First-principles data

formula  space group  system  theory  remark  top zone-centre optical mode [cm^-1]  lab value
WSSe  R3m  +0.5% biaxial strain in the (0001) plane  rev-vdW-DF2  without LO-TO splitting  407  WSSe (P3m1): highest zone-centre phonon = 422 cm⁻¹ (film, 1 layer, 10 K, Raman)
monoclinic BiSeI  C2/m  cell parameters taken from BiSI  rVV10  without LO-TO splitting  178  BiSeI (Pnma): highest zone-centre phonon = 181 cm⁻¹ (film, Raman)
AlGe2Sb  I-42d  -0.8% biaxial strain in the (001) plane  DFT-r2SCAN  without LO-TO splitting  375  -
cubic BaCa$_{3}$Pd  Pm$\bar{3}$m  -  DFT-PBEsol  without LO-TO splitting  191  -
cubic ZrTiFe$_{4}$  F$\bar{4}$3m  -  DFT-r2SCAN  doubtful; without LO-TO splitting  367  -
orthorhombic BaSrAg$_{4}$Ge$_{2}$Si$_{2}$  Amm2  +4.5% (001) biaxial strain, out-of-plane dimension fixed  DFT-PBEsol  without LO-TO splitting  273  -
LaPdZnPb2  I-4m2  -  optB88-vdW  without LO-TO splitting  142  -
Al2In  C2/m  -  DFT-r2SCAN  without LO-TO splitting  281  -
monoclinic TlLiCd$_{3}$O$_{4}$  Cm  cell parameters taken from CsLiCd$_{3}$O$_{4}$  DFT-HSE06  without LO-TO splitting  515  -
orthorhombic La$_{4}$CuIn$_{3}$  Pmm2  under uniaxial strain of +1% in the [010] direction, other dimensions fixed  DFT-PBEsol  without LO-TO splitting  168  -
ScRhPt2  P4/mmm  -  DFT-PBEsol  without LO-TO splitting  246  -
trigonal CsNaMoCl$_{6}$  P312  -  DFT-r2SCAN  without LO-TO splitting  325  -
AgTaO3  C2/m  +0.8% biaxial strain in the (010) plane  DFT-r2SCAN  without LO-TO splitting  921  -
Sc2ZnO4  R3m  -  DFT-r2SCAN  without LO-TO splitting  662  -
rutile-type ZrO$_{2}$  P4$_{2}$/mnm  (001)-plane biaxial strain: +1%  DFT-PBEsol  without LO-TO splitting  752  unstrained ZrO2 (monoclinic, P21/c): highest zone-centre phonon = 753 cm⁻¹ (powder, Raman spectroscopy)
tetragonal TaVCr$_{4}$Ga$_{2}$  I4/mmm  -  DFT-PBEsol  doubtful; without LO-TO splitting  323  -
tetragonal AgZn$_{2}$InO$_{4}$  I$\bar{4}$2m  under uniaxial strain of -3% in the [110] direction, other dimensions fixed  DFT-r2SCAN  without LO-TO splitting  595  -
In2GaP3  R3  -  DFT-PBEsol  without LO-TO splitting  351  -
monoclinic Au$_{2}$InGaSe$_{2}$Te$_{2}$  C2  -  PET-OMat-S (machine-learned potential)  without LO-TO splitting  205  -
monoclinic PbCl$_{4}$  C2/c  under an applied pressure of 4.5 GPa  MACE-MPA-0+D3(BJ) (machine-learned potential)  without LO-TO splitting  323  -
PdCu4Bi  F-43m  -  PET-OMAD-S (machine-learned potential)  without LO-TO splitting  296  -
NbIr3  Pm-3m  +1.5% biaxial strain in the (001) plane  SevenNet-l3i5 (machine-learned potential)  without LO-TO splitting  173  -
orthorhombic In$_{3}$AsS$_{2}$  Immm  cell parameters taken from Sc$_{3}$AsS$_{2}$  SevenNet-0 (machine-learned potential)  without LO-TO splitting  219  -
Zr2N  I41/amd  +4.5% biaxial strain in the (001) plane  rev-vdW-DF2  without LO-TO splitting  564  -
orthorhombic Cd$_{2}$SnO$_{4}$  -  under +1.2% shear between [001] and [010]  DFT-HSE06  without LO-TO splitting  624  -
orthorhombic In$_{2}$Te  Cmcm  -  PET-OMAD-S (machine-learned potential)  without LO-TO splitting  115  -
tetragonal HfTiGe$_{2}$Te$_{2}$  P4mm  -  DFT-PBEsol  without LO-TO splitting  273  -
trigonal K$_{2}$PbSnAs$_{2}$  P3m1  -  DFT-PBEsol  without LO-TO splitting  206  -
orthorhombic OsPt$_{5}$  Cmmm  -  MACE-MPA-0 (machine-learned potential)  without LO-TO splitting  170  -
trigonal Ti$_{2}$SnO$_{6}$  P$\bar{3}$1m  -  DFT-PBEsol  without LO-TO splitting  722  -
cubic RhCuAl$_{6}$  Fm$\bar{3}$m  -  HSE03  without LO-TO splitting  394  -
wurtzite GaP  P63mc  at 0.5 GPa  PBEsol+D4  without LO-TO splitting  379  GaP (zinc blende, F-43m) at ambient pressure: highest zone-centre phonon = 367.3 cm⁻¹ (300 K, Raman scattering)